DFT results

HfZrSe4, sheet, +1% uniaxial strain along a shortest lattice vector / PET-MAD-S 1.6 (machine-learned potential) / lowest optical-branch frequency at the BZ center (negative for an imaginary mode): 55.88 cm^-1
wurtzite CdTe (P63mc) / PBE / C33: 62.24 GPa / C44: 10.86 GPa / Poisson's ratio ν<sub>H</sub> in the Hill approximation: 0.339 / isotropic aggregate V<sub>P</sub>: 3.108 km s⁻¹ / transverse wave speed c<sub>T</sub> in a polycrystalline solid: 1.535 km s⁻¹ / Debye temperature from elastic constants: 154.5 K [experimental value: CdTe (F-43m): Debye temperature = 160 K (calorimetric, limit T to 0 K); CdTe (zincblende, F-43m): Poisson's ratio = 0.41, longitudinal speed of sound = 3.4 km/s (300 K), transverse speed of sound = 1.7 km/s (300 K)]
InAlN<sub>2</sub> (I-42d) / BLYP / calculated direct gap E<sub>g</sub>,dir: 1.490 eV [experimental value: Al0.5In0.5N (alloy, wurtzite, P63mc): optical gap = 2.56 eV (film, sputtered on sapphire, degenerate n-type 10^20-10^21 cm-3, Burstein-Moss shifted)]
CuAu-ordered GaAlAs<sub>2</sub> (P-4m2), uniaxial [001] strain of +2% / LDA / volume: 22.5 Å^3/atom
rutile-type zirconium oxide (P4<sub>2</sub>/mnm) / PBEsol / volume: 12.7 Å^3/atom [experimental value: ZrO2 (P21/c): volume = 11.72 Å³/atom (diffraction)]
Ba<sub>2</sub>HfZrO<sub>6</sub> (P4/mmm), uniaxial [100] strain of +3% / PBEsol / calculated bandgap: 2.96 eV
Fe5Ga3Sn2 (Cmcm) / PBE / net magnetization: 0.94 μB/atom
2H-WSe2 (P63/mmc) / rev-vdW-DF2 / calculated bandgap: 0.94 eV [experimental value: band gap = 1.2 eV (2H, bulk, indirect)]
manganese thiophosphate (MnPS<sub>3</sub>), two-dimensional crystal, biaxial strain ε<sub>∥</sub> = +0.75% / PET-OMat-S (machine-learned potential) / E<sub>strain</sub>: 0.922 meV per atom / mean normal membrane stress (tension positive): 0.591 N/m
scandium(III) nitride (ScN) (Fm-3m), external pressure of 9 GPa / PBEsol / unit-cell edge length a: 4.408 Å / ρ: 4.574 g/cm3 / average nearest-neighbor distance ⟨d<sub>NN</sub>⟩: 2.204 Å / mean bond length between the Sc site and its 6 nearest neighbours: 2.204 Å [experimental value: ScN (B1, Fm-3m) at ambient pressure: density = 4.21 g/cm³; ScN (NaCl type, Fm-3m) at ambient pressure: a = 4.505 Å]
SnMoTe<sub>4</sub> (P2/m) / LDA / volume: 27.8 Å^3/atom
WGeSiO<sub>6</sub> (P2) / PBE / volume: 16.5 Å^3/atom
La2CoAlO6 (P4/mmm), at 5 GPa / PBE / unit-cell edge length a: 3.784 Å / c-axis length: 7.561 Å / ρ: 7.053 g/cm3 / average nearest-neighbor distance ⟨d<sub>NN</sub>⟩: 2.044 Å / mean bond length between the Co site and its 6 nearest neighbours: 1.891 Å
FeCoB<sub>2</sub> (Pmc2<sub>1</sub>), -3.6% (001) biaxial strain / PBEsol / DOS within ~0.2 eV of E<sub>F</sub>: 0.542 states/eV per atom / spin polarization around the Fermi energy: -56.63 % / maximum site-projected spin moment: 1.072 μ_B / ⟨σ<sub>∥</sub>⟩ (tension positive): -19.07 GPa
Ga2AlNAs2 (P3m1) / PBE+D3 / DOS within ~0.2 eV of E<sub>F</sub>: 0.104 states/eV per atom
BST 50/50 (BaSrTi<sub>2</sub>O<sub>6</sub>) (Fm-3m), +1.5% equibiaxial strain in (001), other strain components zero / PBEsol / calculated direct gap E<sub>g</sub>,dir: 1.730 eV [experimental value: BaSrTi2O6 (alloy, Pm-3m): smallest direct gap = 3.96 eV (film, optical transmittance)]
Hf<sub>4</sub>Ti<sub>4</sub>Si<sub>5</sub> (Cmmm), +1.5% (001) biaxial strain / MACE-MPA-0 (machine-learned potential) (remark: doubtful: it relaxed to a cell whose proportions differ from the given one's by over 8%) / volume: 18.4 Å^3/atom
Zr<sub>3</sub>W<sub>3</sub>Sb<sub>2</sub> (R32) / PET-MAD-S 1.6 (machine-learned potential) / lowest optical-branch frequency at the BZ center (negative for an imaginary mode): 80.92 cm^-1
NbSi<sub>2</sub>CGe<sub>2</sub> (P3m1) / PBEsol / ρ: 5.502 g/cm3 / average nearest-neighbor distance ⟨d<sub>NN</sub>⟩: 2.193 Å / unit-cell edge length a: 3.074 Å / c-axis length: 11.30 Å / mean bond length between the Nb site and its 4 nearest neighbours: 2.653 Å
TaWMoN3 (R3), +1.5% biaxial strain in the (0001) plane, other dimensions held / PBE / average nearest-neighbor distance ⟨d<sub>NN</sub>⟩: 2.216 Å / shortest bond length from N to its first coordination sphere: 2.211 Å / largest N–ligand distance in the first coordination shell: 2.236 Å
cobalt diarsenide (CoAs<sub>2</sub>) (Pnnm) / RPBE / DOS within ~0.2 eV of E<sub>F</sub>: 0.346 states/eV per atom
SnGeO4 (Pmn21), +1.5% uniaxial strain along [100], other dimensions held / MACE-MPA-0+D3(BJ) (machine-learned potential) / E<sub>strain</sub>: 2.844 meV per atom / uniaxial stress (+ tensile, − compressive): 5.495 GPa
WMo (Cmme), -0.8% (001) biaxial strain / EAM (force field) (remark: without LO-TO splitting) / highest-frequency Γ mode without LO–TO splitting: 271 cm^-1
BiFe2AlO6 (R3), -2.4% biaxial strain in the (0001) plane / PBE / m<sub>e</sub>*: 1.79 m₀
NiAs-type MoN (P63/mmc) / LDA / volume: 9.7 Å^3/atom [experimental value: MoN (P63mc): volume = 10.01 Å³/atom (diffraction)]
HgZnS<sub>2</sub> (Cm), -0.75% (010) biaxial strain / Stillinger-Weber (force field) / volume: 22.2 Å^3/atom
Pd<sub>3</sub>NiGe<sub>2</sub>Si<sub>2</sub> (Pm) / PET-OMat-S (machine-learned potential) / G<sub>VRH</sub>: 47.46 GPa / isotropic Young's modulus in the Voigt–Reuss–Hill (VRH) scheme: 127.2 GPa
Cd6SeTe5 (P2/m) / PET-OMAD-S (machine-learned potential) / volume: 26.2 Å^3/atom
CoCu2 (P-3m1) / PBE / net magnetization: 0.53 μB/atom
PdCoNi<sub>2</sub> (F-43m) / AM05 / volume: 11.7 Å^3/atom
fcc lanthanum metal / optB88-vdW / C44: 22.36 GPa / Poisson's ratio ν<sub>H</sub> in the Hill approximation: 0.276 / isotropic aggregate V<sub>P</sub>: 2.772 km s⁻¹ / transverse wave speed c<sub>T</sub> in a polycrystalline solid: 1.541 km s⁻¹ / Debye temperature from elastic constants: 154.9 K [experimental value: C44 = 18 GPa (fcc), Poisson's ratio = 0.28 (fcc, polycrystal, derived from measured elastic moduli), Debye temperature = 142 K (β, fcc); La (α, P63/mmc): longitudinal speed of sound = 2770 m/s, transverse speed of sound = 1540 m/s]
TiZrO4 (P-4m2) / BLYP / calculated direct gap E<sub>g</sub>,dir: 2.373 eV [experimental value: TiZrO4 (alloy, Pbcn): band gap = 3.65 eV (diffuse reflectance at room temperature)]